Calculated properties

## tetragonal Cl6NbV (I4/mmm, tetragonal)
r²SCAN results
remark: not the ground state; doubtful: the gap is so narrow that the bands may be crossed or inverted
calculated energy band gap: 0.13 eV

## ZnAl4As4S (R3m), +2.4% biaxial strain in the (0001) plane
HISS results
calculated energy band gap: 2.54 eV

## tetragonal RhVZn (P4/nmm, tetragonal), biaxial ε_∥ = -1%, (001) plane
HSE results
calculated energy band gap: 0.00 eV

## Hf2ZrGeO8 (I-4)
DD-r2SCANH results
calculated energy band gap: 6.81 eV

## Mg2RuIn3 (R-3m)
HSE results
calculated energy band gap: 0.00 eV

## HgTl2Cl2 (I4/mmm)
LDA results
calculated energy band gap: 2.11 eV

## monoclinic CaFeOS (P21, monoclinic)
HISS results
calculated energy band gap: 4.06 eV
expt.: CaFeOS (polar hexagonal layered, CaZnOS type, P63mc): band gap = 1.43 eV (powder, diffuse reflectance UV-visible spectroscopy)

## triclinic Ag3CuSe6Si2 (P1, triclinic), at 1 GPa
TASK results
calculated energy band gap: 1.57 eV

## monoclinic NiRu3 (C2/m, monoclinic)
HSE12s results
calculated energy band gap: 0.00 eV

## monoclinic C3Cd2N6Zn (C2/m, monoclinic), biaxial ε_∥ = -1%, (010) plane
HSE results
calculated energy band gap: 3.55 eV

## V2Al2Zn (P-1)
r²SCAN results
calculated energy band gap: 0.00 eV

## Pb2GeSi (I212121)
HISS results
calculated energy band gap: 0.00 eV

## Ni2GeO4 (Fd-3m), at 4 GPa
HSE12s results
calculated energy band gap: 4.65 eV

## cubic IrKO6Rb2 (Fm-3m, cubic)
SCAN0 results
calculated energy band gap: 2.14 eV

## cubic AuPdSc2 (Fm-3m, cubic)
WC results
calculated energy band gap: 0.00 eV

## cubic InPd3 (Pm-3m, cubic)
HSEsol results
calculated energy band gap: 0.00 eV

## tetragonal Li2PbPtSr (I4mm, tetragonal)
LDA results
calculated energy band gap: 0.00 eV

## rhombohedral Ge3Hf3N8 (R-3m, rhombohedral), +3% (11-20) biaxial strain, out-of-plane dimension fixed
HSE results
calculated energy band gap: 2.32 eV

## monoclinic AgInMgSn (Cm, monoclinic)
HSE results
calculated energy band gap: 0.00 eV

## trigonal S2Se3Sn3Te (P3m1, trigonal)
rVV10 results
calculated energy band gap: 0.00 eV

## triclinic Cu2S3SeSnZn (P1, triclinic)
GW (G0W0@HSE06) results
calculated energy band gap: 1.01 eV

## orthorhombic BeCdHgSe3 (Imm2, orthorhombic)
r2SCAN50 results
calculated energy band gap: 3.67 eV

## monoclinic CaCdS3Sr (C2/c, monoclinic)
rev-vdW-DF2 results
calculated energy band gap: 2.15 eV

## monoclinic Ca2Ni2V (C2/m, monoclinic)
r²SCAN results
calculated energy band gap: 0.00 eV